We ran revPBE on magnesium indium sulfide (Imma, no. 74) and found that its G_iso is 25.4 GPa, its polycrystalline Young's modulus E is 66.9 GPa and its Poisson coefficient ν in the isotropic approximation is 0.317.
We ran r²SCAN+U on monoclinic violet tungsten oxide and found that its heat of formation is -2.17 eV atom⁻¹. Experimentally, it has a formation enthalpy of -13800 kJ/mol, or -2.13 eV/atom (monoclinic).
We ran PBE0 on ZnGd2BaO5 (Pnma, no. 62) and found that its a-axis lattice constant is 12.468 Å, its b-axis length is 5.763 Å and its unit cell dimension c is 7.169 Å. Experiment gives it a = 7.157, b = 12.494, c = 5.774 Å (orthorhombic green phase (BaY2CuO5 type), (Pbnm setting, x-ray powder Rietveld refinement, on the paper's own axes).
When HgBa2S5 (Pnma, no. 62) is calculated with BEEF-vdW, the a-axis lattice constant is 12.328 Å, the b-axis length is 8.857 Å and the unit cell dimension c is 8.547 Å. In the lab, it shows a = 12.19, b = 8.677, c = 8.371 Å (293 K, diffraction, on the paper's own axes).
We ran optB86b-vdW on CsPbI2Br (Pnma) and found that its heat of formation is -1.14 eV atom⁻¹.
When alabandite (manganese sulfide) is calculated with revPBE+D3 (remark: D3 may have made this false), the a-axis lattice constant is 5.025 Å. In the lab, it shows a = 5.224 Å (face-centred cubic).
We ran B3LYP on orthorhombic terbium manganite and found that its low-frequency dielectric constant is 19.2. Experiment gives TbMnO3 (Pnma) a static permittivity of 15.91 (single crystal, along a, 5 K, infrared reflectivity).
When W10O29 (P2/m, no. 10) is calculated with HSEsol, the heat of formation is -2.17 eV atom⁻¹. In the lab, it shows a formation enthalpy of -16200 kJ/mol for W20O58 (monoclinic).
We ran PBE+D3 on Bi4GeTe7 (P-3m1, no. 164) and found that its mean atomic volume is 32.3 Å³ per atom.
When Sc2Al (P63/mmc) is calculated with vdW-DF3-opt2, the a-axis lattice constant is 4.863 Å and the unit cell dimension c is 6.096 Å. Experimentally, Sc2Al (P63/mmc) has a = 4.888, c = 6.166 Å (Ni2In type, powder, X-ray diffraction).
We ran r²SCAN0 on manganese tetraboride (P21/c, no. 14) and found that its G_iso is 286 GPa, its polycrystalline Young's modulus E is 645 GPa, its Poisson coefficient ν in the isotropic approximation is 0.126, its c11 is 593 GPa, its c12 is 77.0 GPa and its c13 is 97.7 GPa.
We ran HSEsol on orthorhombic gadolinium orthoferrite (remark: without LO-TO splitting) and found that its ω_max(Γ) is 682 1/cm. In the lab, it shows a highest zone-centre phonon of 640.5 cm⁻¹ (powder, 80 K, Raman).
We ran BLYP on farringtonite Mg3(PO4)2 (P21/c) and found that its heat of formation is -2.72 eV atom⁻¹. When it is measured, the formation enthalpy is -3745.1 kJ/mol (single crystal, 298 K).
We ran LDA on hexagonal tungsten carbide and found that its speed of sound for longitudinal waves is 7.19 km s⁻¹, its shear-wave speed is 4.35 km s⁻¹ and its Debye temperature θ_D is 659 K. Experiment gives it a longitudinal speed of sound of 6900 m/s, a transverse speed of sound of 3980 m/s and a Debye temperature of 617 K (from elastic constants, per gram-atom basis, average or preferred value).
When beta-germanium nitride is calculated with MS2, the a-axis lattice constant is 8.051 Å and the unit cell dimension c is 3.085 Å. Experimentally, it has a = 8.032 Å (powder diffraction).
We ran revTPSS on Ga3SmK3B12S12I (P6322, no. 182) and found that its heat of formation is -0.83 eV atom⁻¹.
We ran PET-OMat (a learned potential that was trained on PBE), at its own relaxed structure and not DFT's on rock-salt lanthanum nitride (Fm-3m, no. 225) and found that its heat of formation is -1.31 eV atom⁻¹. As measured, it has a formation enthalpy of -299.4 kJ/mol (298 K).
We ran vdW-DF-cx on trippkeite (copper(II) metaarsenite) and found that its magnetic moment is 0.14 μB per atom. In experiments on it, the net moment is 0.15 μB/atom (at 1.85 K, by SQUID magnetometry, on randomly oriented crystals).
When α-copper(I) azide is calculated with PBE0, the mean atomic volume is 18.2 Å³ per atom.
We ran QSGW on TaTlS3 (Pnma, no. 62) (geometry: r2SCAN) and found that its computed electronic band gap is 1.48 eV. Experiment gives it an optical gap of 0.78 eV (at an unstated temperature).
When Ti2CS (P63/mmc) is calculated with HSEsol, the heat of formation is -1.48 eV atom⁻¹.
When double perovskite barium nickel tungstate is calculated with rev-vdW-DF2, the speed of sound for longitudinal waves is 5.50 km s⁻¹, the shear-wave speed is 3.05 km s⁻¹ and the Debye temperature θ_D is 428 K.
When MoPt2-type VPt2 (Immm) is calculated with r²SCAN+D3, the a-axis lattice constant is 2.715 Å, the b-axis length is 3.803 Å and the unit cell dimension c is 8.317 Å. Experiment gives it a = 2.724, b = 8.302 Å (X-ray powder diffraction, on the paper's own axes).
We ran LDA on diaspore (aluminum oxyhydroxide) (Pnma, no. 62) and found that its mean atomic volume is 7.1 Å³ per atom. In the lab, it shows a volume of 7.38 Å³/atom (diffraction).
When half-Heusler CoHfSb (F-43m, no. 216) is calculated with r²SCANh, the c33 is 314 GPa, the c44 is 84.1 GPa and the c66 is 84.1 GPa.
When Os4CeP12 (Im-3, no. 204) is calculated with RPBE, the mean atomic volume is 15.9 Å³ per atom.
When RhCeAs (Pnma, no. 62) is calculated with RPBE, the magnetic moment is 0.00 μB per atom.
We ran r²SCAN on carbon (Fd-3m, no. 227) and found that its bulk elastic modulus is 451 GPa. As measured, it has a bulk modulus of 433 GPa (diamond).
When sylvite (potassium chloride) is calculated with AM05, the bulk elastic modulus is 16 GPa. In the lab, KCl (Fm-3m) shows a bulk modulus of 17.5 GPa (rocksalt, 298 K, isothermal, from compiled compressibilities).
When ilmenite nickel titanate (lattice parameters and atomic positions from r2SCAN+U) is calculated with PBE0, the computed electronic band gap is 5.06 eV.
We ran PBEsol on aluminum chloride (C2/m, no. 12) and found that its lattice angle β is 106.53 °.
We ran r²SCAN+rVV10 on sinoite (disilicon dinitride oxide) and found that its mean atomic volume is 11.8 Å³ per atom. As measured, it has a volume of 11.81 Å³/atom (diffraction).